DFT results

orthorhombic bismuth metasilicate [Cmc2_1] by SevenNet-l3i5 (machine-learned potential) → volume 14.5 Å^3/atom
hexagonal lithium bromide [P6_3/mmc] by PBE → volume 20.8 Å^3/atom [expt.: LiBr (Fm-3m): volume 20.81 Å³/atom (diffraction)]
hexagonal ordered In0.25Sc0.75N [P-6m2] by MACE-MPA-0 (machine-learned potential) → volume 13.8 Å^3/atom
triclinic LiNa7B4O10 [P1], +2% isotropic strain within the (001) plane by SevenNet-l3i5 (machine-learned potential) → volume 11.8 Å^3/atom
rhombohedral Cd2Li2NAs [R3m] by PET-OMat-S (machine-learned potential) → volume 17.0 Å^3/atom
trigonal copper magnesium hafnium sulfide (Cu2MgHfS4) [P-3m1] by MACE-MPA-0 (machine-learned potential) → volume 21.0 Å^3/atom
B2 W0.5Mo0.5, uniaxial strain ε = -4.5% along [111] by r2SCAN → volume 15.4 Å^3/atom
PbBi2Te4 [I-4m2], at 3 GPa by revPBE → volume 35.5 Å^3/atom
orthorhombic BST 50/50 [Amm2] by PBEsol → volume 12.3 Å^3/atom
rhombohedral Ga7P2As5 [R3m] by GFN1-xTB (tight binding) → volume 23.5 Å^3/atom
tetragonal titanium mercury nitride (Ti2HgN2) [P4mm], pressurized to 10 GPa by AM05 → volume 14.4 Å^3/atom
tetragonal lanthanum orthotantalate [P-4m2] by r2SCAN → volume 12.5 Å^3/atom [expt.: LaTaO4 (Cmc21): volume 13.70 Å³/atom (diffraction)]
Na2PtH4 [I4/mmm], -3% biaxial strain in the (100) plane by PET-OMAD-S (machine-learned potential) → volume 12.2 Å^3/atom [expt.: unstrained Na2PtH4 (I4/mmm): volume 13.49 Å³/atom (diffraction)]
hexagonal GST147 [P-3m1] by rev-vdW-DF2 → volume 31.6 Å^3/atom
orthorhombic cadmium zinc tin oxide (CdZnSnO4) [Pmc2_1], pressurized to 16 GPa by PBE → volume 11.2 Å^3/atom
monoclinic In2Na2GeS6 [Cc] by PET-MAD-S 1.6 (machine-learned potential) → volume 25.6 Å^3/atom [expt.: volume 25.07 Å³/atom (293 K, diffraction)]
Ba2SnTiO6 [P4/mmm], +3% biaxial strain in the (110) plane by PBEsol → volume 13.9 Å^3/atom
tetragonal Ti2ZrN2O [I4mm], +0.5% isotropic strain within the (100) plane by PBEsol → volume 10.4 Å^3/atom
tetragonal hafnium niobium titanium oxide (HfNbTi2O8) [P422], -1.6% isotropic strain within the (100) plane by PBEsol (remark: doubtful: the cells may differ in a second way, such as a distortion that only some of them made, so their differences needn't come from the stated change) → volume 9.9 Å^3/atom
orthorhombic ordered Ta0.5Nb0.5P [Imm2], Imm2 ordering, 17% unlike pairs by PBEsol → volume 15.5 Å^3/atom
MnRh6Co [P-6m2], -3.6% uniaxial strain along [1-100] by MACE-MPA-0 (machine-learned potential) → volume 13.5 Å^3/atom
TiNaSi2O6 pyroxene [C2/c], uniaxial strain ε = +0.75% along [100] by MACE-MPA-0 (machine-learned potential) → volume 11.4 Å^3/atom [expt.: unstrained TiNaSi2O6 (C2/c): volume 10.93 Å³/atom (220 K, diffraction)]
cubic intermetallic NiFe [Pm-3m] by LDA → volume 10.6 Å^3/atom [expt.: NiFe (P4/mmm): volume 11.49 Å³/atom (diffraction)]
Be4TeO7 [F-43m], -0.5% biaxial strain in the (111) plane by PET-OMAD-S (machine-learned potential) → volume 9.3 Å^3/atom [expt.: unstrained Be4TeO7 (F-43m): volume 9.06 Å³/atom (diffraction)]
NaMoN3 [Pm-3m] by PET-MAD-S 1.6 (machine-learned potential) → volume 12.3 Å^3/atom
C15 Zn2Mg [Fd-3m] by PBEsol → volume 15.9 Å^3/atom [expt.: Zn2Mg (P63/mmc): volume 16.23 Å³/atom (diffraction)]
monoclinic intermetallic Ag4CuNiSn2 [Pm], -1.2% isotropic strain within the (010) plane by PET-OMat-S (machine-learned potential) → volume 17.3 Å^3/atom
trigonal Ag6TeSe5 [P3m1], uniaxial strain ε = -0.75% along [0001] by PET-OMat-S (machine-learned potential) → volume 26.7 Å^3/atom
hexagonal lithium gold selenide (LiAuSe) [P6_3/mmc] by r2SCAN → volume 20.3 Å^3/atom
monoclinic GaAl4P4Sb [Cm], -1.5% isotropic strain within the (001) plane by PBE → volume 22.1 Å^3/atom
orthorhombic TaLaN2O [Fmmm], uniaxial strain ε = -2% along [010] by r2SCAN → volume 13.0 Å^3/atom
orthorhombic V2Nb2CN3 [Imm2], uniaxial strain ε = -3% along [001] by r2SCAN → volume 9.7 Å^3/atom